Formula	Space group	Case	expt.	Method	Remark	Atomic volume [Å^3/atom]
K2ZnZrS4	P2/m, no. 10	-	-	Hartree-Fock	-	24.9
Ag3AuTeSe	R3, no. 146	(0001) in-plane biaxial strain of +0.8%	-	r2SCAN	-	24.3
CdS	P6_3mc, no. 186	-	CdS (F-43m): volume = 24.81 Å³/atom (diffraction)	PBEsol	-	24.7
Ba2SrIn2P4	C2/m, no. 12	-	-	PET-MAD-S 1.6 (machine-learned potential)	-	28.2
Ti4TaV3Mn2	Amm2	-	-	PET-OMAD-S (machine-learned potential)	-	14.0
K2CdZnF6	Fm-3m, no. 225	-	-	HSE06	-	15.3
KMgSb	P4/nmm, no. 129	-	volume = 31.65 Å³/atom (diffraction)	LDA	-	29.5
L21 NbFe2Al	-	(110) in-plane biaxial strain of +2%	-	PBEsol	-	12.8
BaRaPdO3	C2/c, no. 15	-	-	PBEsol	-	17.6
RbVCl3	P63/mmc	-	volume = 25.77 Å³/atom (diffraction)	MACE-MPA-0 (machine-learned potential)	not the ground state	26.7
beta-InSe	P63/mmc	-1% uniaxial strain along [11-20]	-	r2SCAN+D4	-	29.8
LaNaOS	P4/nmm, no. 129	-	-	HSE06	-	19.8
corundum V2O3	R-3c	-	volume = 9.86 Å³/atom (diffraction)	r2SCAN	doubtful	10.0
zinc-blende SiGe	-	at 3 GPa	-	PBEsol	-	20.5
InGa4P5	Imm2, no. 44	-	-	r2SCAN	-	21.3
CdHg5S2Se4	P1, no. 1	-	-	Stillinger-Weber (force field)	-	27.0
delafossite CuInO2	R-3m, no. 166	-	volume = 13.60 Å³/atom (diffraction)	r2SCAN	-	13.7
TaNb2W3	P4/mmm, no. 123	-	-	r2SCAN	-	16.8
CsLiPdF6	P312, no. 149	-	-	PBEsol+U	-	17.3
NbNi2	C2/m, no. 12	-	-	N12	-	12.7
XeF2	I4/mmm, no. 139	-	-	rVV10	-	20.6
TlIn3P2Bi2	C2, no. 5	-	-	HSE06	-	31.8
Sr2Ni2Si5Ge	Amm2, no. 38	-	-	MACE-MPA-0 (machine-learned potential)	-	17.8
CsRb2NbSe3Te	Cm, no. 8	uniaxial [010] strain of +1%	-	PBEsol	-	38.1